{"compound": "cotunnite HfO2", "space_group": "Pnma", "experimental value": "HfO2 (monoclinic, P21/c): band gap = 5.7 eV", "method": "r²SCAN", "calculated band gap [eV]": 3.9}
{"compound": "CuNbI6", "space_group": "P2/m", "method": "HSE", "calculated band gap [eV]": 0.5}
{"compound": "Mn2CrSe3", "space_group": "P63/mcm, No. 193", "method": "HSE", "calculated band gap [eV]": 0.5}
{"compound": "Tl4AgInTe4", "space_group": "I222, No. 23", "method": "HSE", "calculated band gap [eV]": 0.9}
{"compound": "NaIn3S4", "space_group": "I422", "method": "HSE", "calculated band gap [eV]": 2.0}
{"compound": "Li11Sr2Ga6", "space_group": "R-3m, No. 166", "method": "r²SCAN", "calculated band gap [eV]": 0.0}
{"compound": "PbF2", "space_group": "P4/nmm, No. 129", "experimental value": "PbF2 (phase not stated): band gap = 5.8 eV (300 K)", "method": "HSE", "calculated band gap [eV]": 5.3}
{"compound": "ordered K0.5Na0.5CuO2", "space_group": "Pmmn, No. 59", "method": "HSE", "calculated band gap [eV]": 2.7}
{"compound": "V2O5", "space_group": "Fdd2, No. 43", "experimental value": "V2O5 (Pmmn): optical gap = 2.31 eV (powder, diffuse reflectance)", "method": "r2SCAN+rVV10", "calculated band gap [eV]": 2.9}
{"compound": "Fr2PtTe2", "space_group": "Immm, No. 71", "method": "HSE", "calculated band gap [eV]": 1.6}
{"compound": "beta-cristobalite AlPO4", "experimental value": "AlPO4 (phase not stated): optical gap = 8.1 eV", "method": "HSE", "calculated band gap [eV]": 7.1}
{"compound": "LiMoS2", "space_group": "P-1, No. 2", "method": "HSE", "calculated band gap [eV]": 1.6}